According to PBEsol, TaYN2O in Ima2 has a volume of 12.2 Å³/atom.
According to SevenNet-l3i5 (machine-learned potential), BeMgGe2As4 in I-4 has a volume of 22.9 Å³/atom.
According to optB88-vdW, Li2RbCsSe2 in P4mm has a volume of 28.0 Å³/atom.
At the optPBE-vdW level, AlZnCuIr in I-4m2 shows a volume of 13.8 Å³/atom.
At the PBEsol level, KSe8 in I-4m2 shows a volume of 33.6 Å³/atom.
According to PBEsol, MoSi5Sn6 in P3m1 has a volume of 27.4 Å³/atom.
At the PBEsol level, Al3Cu2Tb in P6/mmm shows a volume of 16.3 Å³/atom.
According to HSE06, SrBa2O3 in Cmcm (external pressure of 3 GPa) has a volume of 18.5 Å³/atom.
According to LDA, TlK2CsCl4 in P2/m has a volume of 30.9 Å³/atom.
At the r2SCAN level, BiNa2RbBr6 in R3 shows a volume of 34.8 Å³/atom.
At the r2SCAN level, Ga2In2S2TeSe in Pm (remark: doubtful: it relaxed to a cell whose proportions differ from the given one's by over 8%) shows a volume of 26.7 Å³/atom.
According to TM, Ga3Y in Pm-3m has a volume of 18.4 Å³/atom.
At the PBEsol level, YSc2 in I4/mmm shows a volume of 25.9 Å³/atom.
At the PBEsol level, IrRuMo4W2 in Pmmm shows a volume of 15.1 Å³/atom.
According to r2SCAN, ordered In0.5Al0.5S in Pnma has a volume of 24.7 Å³/atom.
At the PBEsol level, BAl2P2Sb in P3m1 shows a volume of 19.8 Å³/atom.
According to GFN1-xTB (tight binding), ordered CGe0.5Si3.5 in R3m has a volume of 17.6 Å³/atom.
According to r2SCAN, Sc2HfN in Immm has a volume of 18.1 Å³/atom.
According to PBEsol, Ti4CuAg in P4/mmm has a volume of 15.7 Å³/atom.
According to r2SCAN+rVV10, Zn3Au2IrZr3 in P-62m has a volume of 17.3 Å³/atom.
According to PET-OMAD-S (machine-learned potential), Zn2PtSrSi in I4mm has a volume of 18.9 Å³/atom.
At the vdW-DF-cx level, Pb2Mg2SSe3 in P3m1 shows a volume of 31.9 Å³/atom.
At the MACE-MPA-0+D3(BJ) (machine-learned potential) level, zinc metasilicate in Amm2 shows a volume of 13.2 Å³/atom. In experiments on ZnSiO3 (C2/c), the volume is 11.05 Å³/atom (diffraction).
At the PBEsol level, Sr3Sc2Cu2O5Se2 in I4/mmm shows a volume of 15.6 Å³/atom.